Calculated properties

* IrGa in Pnma, #62: DFT (PBEsol) volume 14.7 Å³/atom; vs experiment: IrGa (Pm-3m): volume = 13.55 Å³/atom (diffraction)
* C4H9NSe3 in P212121, #19: r2SCAN+D4 volume 13.6 Å³/atom
* Ca4BiTe2Br in P2, #3: PET-OMat-S+D3(BJ) (machine-learned potential) volume 31.1 Å³/atom
* rock-salt ZnO in Fm-3m, -1.5% uniaxial strain along [111]: PET-MAD-S 1.6 (machine-learned potential) volume 9.6 Å³/atom; vs experiment: unstrained ZnO (P63mc): volume = 11.90 Å³/atom (298 K, diffraction)